Simulation summary

r2SCAN meta-GGA gives germanium substituting for arsenic (GeAs) (next to 4 Al) in GaAl₅N₃As₃ [P3m1] (1 out of 12) an a of 3.536 Å, a unit-cell parameter c of 17.62 Å, a doped-site bond distance d_avg, averaged over the 4 nearest neighbours of 2.381 Å and a relative change in volume per atom of -0.245 %.
DFT (PBE) gives the (112̄0) facet of Al₂PAs [R3m] (film 11.9 angstroms in thickness) a valence band maximum below the vacuum level of 5.48 eV.
RPBE predicts that a (001) film of CuAl5 (about 13 Å thick ({111} on the underlying cubic axes)) has a density of states within about 0.2 eV of the Fermi energy of 0.377 states/eV per atom.
DFT (PBEsol) predicts that the (10-10) surface of 4H-SiC [P63mc] (8.0 Å film, hydrogen-capped) has an excess energy per unit surface area vs. the bulk and free H₂ molecules of -0.017 J/m^2.
rSCAN gives carbon substituting for nitrogen (CN) (site 2 of 6) in ScAlN₂ [P3m1] (1 out of 18) a computed maximum bandgap in the neighbourhood of the Fermi energy of 2.010 eV and a computed HOMO-LUMO gap of 0.000 eV.
PBE0@PBE predicts that CdZn₃SeSTe₂ [Cm] has a computed band gap Eg of 2.13 eV.
DFT (PBEsol) gives HfTiCSi [Pmn2₁] an a of 3.040 Å, a unit-cell edge length b of 6.955 Å and a unit-cell parameter c of 5.093 Å.
DFT-LDA predicts that a nanosheet of TaTe₂ (tantalum(IV) telluride) [P6₃mc] (1L) has a workfunction of 5.14 eV.
DFT (PBE) predicts that Ti₂WMoSi₄ [Pmm2] has a density of states within about 0.4 eV of the Fermi energy of 0.464 states/eV per atom.
SevenNet-0 (machine-learned potential) predicts that the (112̄0) facet of LaY [P6̄m2] (film 10.7 angstroms in thickness) has a specific surface energy of 0.51 J/m^2.
DFT (PBEsol) gives GaAl₂PAs₂ [P3m1] an a of 3.961 Å and a unit-cell parameter c of 9.706 Å.
r2SCAN meta-GGA predicts that a neutral oxygen monovacancy (VO) (next to 1 Al and 1 Sb) in Ba₂AlSbO₆ [P4/mmm] (vs. pure elements, 30 atoms/cell) has a formation enthalpy of 3.15 eV.
DFT (PBEsol) gives the (110) facet of half-Heusler HfPtGe [F4̄3m] (film 4.3 angstroms in thickness) a valence band maximum below the vacuum level of 4.18 eV.
DFT (PBE) predicts that the (11-20) surface of InAlZnO4 [R3m] (4.9 Å film) has a specific surface energy of 1.12 J/m^2.
DFT (PBE) predicts that Hf3TiO8 [Immm] (remark: doubtful: it includes the strain energy of another functional's geometry) has an enthalpy of mixing ΔH_mix from the P42/mnm end members TiO₂ and HfO₂ of 16.24 meV/atom.
PET-OMat-S+D3(BJ) (machine-learned potential) gives a nanosheet of SnGeS₄ [P2/m] (1L) a formation energy of -0.36 eV per atom.
DFT (PBE) predicts that tin substituting for indium (SnIn) in In₂Ga₄P₃Sb₃ [Pmm2] (1 out of 4) (remark: doubtful: it includes the strain energy of another functional's geometry) has a substitution energy E_sub of 0.69 eV.
DFT (PBEsol) gives the (111) facet of L12 Pt₃Fe (film 8.9 angstroms in thickness) (remark: not the ground state) a workfunction of 5.45 eV.
DFT (PBEsol) predicts that Mg₄Zn₂CdO₇ [C2/m] (remark: doubtful: it includes the strain energy of another functional's geometry) has an enthalpy of mixing ΔH_mix from the C2/m end members Mg₄Zn₃O₇ and Mg₄Cd₃O₇ of 18.91 meV/atom.
DFT (PBE) gives Mn substituting for Ti in TiTaNbC3 [P3m1] (1 in 4) a substitution energy E_sub of 3.05 eV.
As measured, ZrN (Fm-3m) has a volume of 11.99 Å³/atom (diffraction). r2SCAN meta-GGA predicts that rock-salt ZrN [Fm-3m] has a volume of 12.1 Å^3/atom.
r2SCAN meta-GGA predicts that gallium substituting for silicon (GaSi) (site 1 of 4) in IrPt₃Si₄ [Pm] (doped with 12.5% gallium) has an a of 5.494 Å, a unit-cell edge length b of 3.591 Å, a unit-cell parameter c of 6.058 Å, a doped-site bond distance d_avg, averaged over the 8 nearest neighbours of 2.630 Å and a relative change in volume per atom of 0.736 %.
r2SCAN meta-GGA gives I substituting for Se in PdSe2 [Pa-3] (1 in 16) a substitution energy E_sub of 0.83 eV.
DFT (PBEsol) gives SnGeO₄ [P2₁/c] a shortest interatomic distance d_min of 1.861 Å.